Computed values

Task: estimate the HSEsol result for tetragonal LaCdAlS4 in I-4.
Answer: net magnetic moment μ 0.00 μ_B/atom

Task: estimate the r2SCAN+U result for monoclinic Pb2NiPoO6 in C2/m.
Answer: calculated energy gap 0.77 eV

Q: What does PBE give for ErRuSn in Imm2?
A: The rigidity modulus is 30.6 GPa and the Young modulus is 84 GPa.

Q: What does r2SCAN give for tetragonal Ti2Ag in I4/mmm?
A: The rigidity modulus is 49 GPa and the Young modulus is 130 GPa.

Task: estimate the DD-r2SCANH with spin-orbit coupling result for orthorhombic Ba4InNbO8 in Cmmm.
Answer: energy by which the lowest direct gap exceeds the band gap with the DD-r2SCANH functional 0.14 eV

In the lab, CrSe (P63/mmc) shows a volume of 17.69 Å³/atom (diffraction).
Q: What does r2SCAN+rVV10 give for tetragonal chromium monoselenide (CrSe) in P42/mmc?
A: The mean atomic volume is 23.5 A^3/atom.

Q: What does r2SCAN+U give for rhombohedral Ba3Y2Fe3O12 in R3?
A: The calculated energy gap is 0.00 eV.

Task: estimate the r2SCAN+rVV10 result for tetragonal lithium superoxide (LiO2) in I4/mmm.
Answer: formation energy per atom -0.92 eV atom⁻¹

Q: What does r2SCAN give for chalcopyrite TlAgSe2?
A: The density ρ is 6.67 g/cm^3, the ΔE vs. competing phases is -6 meV/atom, the cohesive energy of the solid is 2.75 eV atom⁻¹ and the DOS at the Fermi level is 0.01 per eV per atom.

Task: estimate the PBE result for NiMnSb2O6 in R3.
Answer: formation energy per atom -1.19 eV atom⁻¹

Task: estimate the HSE06 result for Lu4In2O9 in C2/m.
Answer: mean atomic volume 13.0 A^3/atom

Q: What does r2SCAN+U give for NiMnF6 in R-3?
A: The density ρ is 4.12 g/cm^3 and the ΔE vs. competing phases is -76 meV/atom.

Task: estimate the r2SCAN+rVV10 result for cubic Ra2LuBiO6 in Fm-3m.
Answer: formation energy per atom -2.69 eV atom⁻¹

Task: estimate the r2SCAN result for hexagonal LaAuSn in P-62m.
Answer: K0 75 GPa

Task: estimate the r2SCAN result for tetragonal CaFe4Al8 in I4/mmm.
Answer: calculated energy gap 0.00 eV

Q: What does HSE06 give for triclinic Rb13Fe4O17 in P1?
A: The net magnetic moment μ is 0.15 μ_B/atom.

Task: estimate the r2SCAN+rVV10 result for hexagonal CsK2Zn3As3 in P63/mcm.
Answer: calculated energy gap 0.80 eV

Q: What does r2SCAN give for rhombohedral Li3Ti3O7 in R3?
A: The density ρ is 3.72 g/cm^3, the ΔE vs. competing phases is 36 meV/atom and the cohesive energy of the solid is 5.93 eV atom⁻¹.

Q: What does r2SCAN give for tetragonal Sr2Si(CN2)4 in I-4?
A: The electronic dielectric permittivity εel (r2SCAN meta-GGA) is 3.01.

Task: estimate the r2SCAN result for tetragonal MnFeBeSi in I-4m2.
Answer: K0 182 GPa

Task: estimate the r2SCAN+U result for CoVCl6 in R3.
Answer: formation energy per atom -1.15 eV atom⁻¹

Task: estimate the PBE result for orthorhombic KBaIrP2 in Cmcm.
Answer: mean atomic volume 26.0 A^3/atom

Q: What does r2SCAN+U give for rhombohedral CrVO3 in R-3?
A: The density ρ is 5.05 g/cm^3 and the ΔE vs. competing phases is 1 meV/atom.

Task: estimate the HSE06 result for LiBaAsP6 in P21/m.
Answer: calculated energy gap 2.22 eV